DFT results

MgY2F8 (C2/m) was studied in DFT-PBEsol, where its static dielectric constant equals 9.
LiMgSeCl (R3m) was studied in DFT-PBEsol, where its static dielectric constant equals 6.
In the lab, unstrained SrO (Fm-3m) shows a static permittivity of 13.3 (273 K, dielectric measurement at 2 MHz). Within DFT-r2SCAN, rock salt SrO (Fm-3m) (-1.6% biaxial strain in the (001) plane) is found to have a static dielectric constant of 17.
the magnesium gallium oxide MgGa4O7 (C2/c) (at 1.5 GPa) was studied in DFT-PBEsol, where its static dielectric constant equals 26.
Mg2CdZnSe4 (P-4m2) (-2% biaxial strain in the (110) plane) was studied in DFT-r2SCAN, where its static dielectric constant equals 8.
Within DFT-r2SCAN, CaHfGeO5 (C2/c) (+3% biaxial strain in the (001) plane) is found to have a static dielectric constant of 18.
the barium indium oxide Ba3In4O9 (R3) was studied in DFT-r2SCAN, where its static dielectric constant equals 23.
Rb2MgZnF6 (Fm-3m) was studied in DFT-PBEsol, where its static dielectric constant equals 7.
Within r2SCAN+D4, CuMgZnAlTe4 (I-4) is found to have a static dielectric constant of 9.
Within DFT-r2SCAN, Cd2TiSe2S2 (Fmm2) is found to have a static dielectric constant of 12.
Within DFT-r2SCAN, the strontium bismuth oxide SrBiO3 (R3) is found to have a static dielectric constant of 19.
AgAlSiS4 (I-4) (-0.5% biaxial strain in the (001) plane) was studied in DFT-r2SCAN, where its static dielectric constant equals 7.
RbClF2 (C2/m) was studied in DFT-PBEsol, where its static dielectric constant equals 6.
Experiment gives unstrained SiC (phase not stated, 6-layer polytype) a static permittivity of 9.7 (given for both 3C and 6H polytypes). Within DFT-r2SCAN, 27R-SiC (+1.6% biaxial strain in the (0001) plane) is found to have a static dielectric constant of 10.
CaSiN2 (I-42d) was studied in DFT-PBEsol, where its static dielectric constant equals 15.
MgZn4Te5 (I-4m2) was studied in DFT-PBEsol, where its static dielectric constant equals 11.
Ca3PbF8 (Pm-3m) was studied in DFT-PBEsol, where its static dielectric constant equals 11.
Within r2SCAN+D3(BJ)-ATM, TlInCl2F4 (C2/m) is found to have a static dielectric constant of 9.
Within DFT-PBEsol, Sc2S2Te (Immm) (remark: doubtful) is found to have a static dielectric constant of 23.
Within DFT-PBEsol, ScLuO3 (P-6m2) is found to have a static dielectric constant of 13.
Within DFT-r2SCAN, CaLuNO (Pmma) is found to have a static dielectric constant of 15.
Within DFT-r2SCAN, Zn3CdO2S2 (C2) is found to have a static dielectric constant of 10.
Experiment gives unstrained BaO (Fm-3m) a static permittivity of 34 (dielectric measurement up to radio frequencies). Within SG4, NiAs-type BaO (P63/mmc) (-2.4% uniaxial strain along [1-100]) is found to have a static dielectric constant of 27.
Within DFT-PBEsol, the lanthanum zirconium tantalum oxide LaZrTaO6 (P-31c) is found to have a static dielectric constant of 27.
SrSiP2 (I-42d) was studied in DFT-PBEsol (remark: doubtful), where its static dielectric constant equals 17.
Within DFT (LDA), zinc blende MgSe (+3% biaxial strain in the (001) plane, other dimensions held) is found to have a static dielectric constant of 8.
the barium lead fluoride BaPb2F6 (Immm) (at 7.5 GPa) was studied in DFT-r2SCAN, where its static dielectric constant equals 15.
the calcium oxide CaO2 (C2/c) was studied in DFT-r2SCAN, where its static dielectric constant equals 9.
Ba2SrH3O3Br3 (R3) (-1% uniaxial strain along [11-20]) was studied in DFT-r2SCAN, where its static dielectric constant equals 9.
the lithium thallium fluoride LiTl4F5 (I4/m) was studied in DFT-r2SCAN, where its static dielectric constant equals 23.
Experimentally, LuNbO4 (C2/c) has a static permittivity of 17.4 (ceramic, microwave frequency (GHz)). the lutetium niobium oxide LuNbO4 (Cmcm) was studied in DFT-PBEsol, where its static dielectric constant equals 11.
CsScS2 (P63/mmc) (at 6 GPa) was studied in DFT-r2SCAN, where its static dielectric constant equals 12.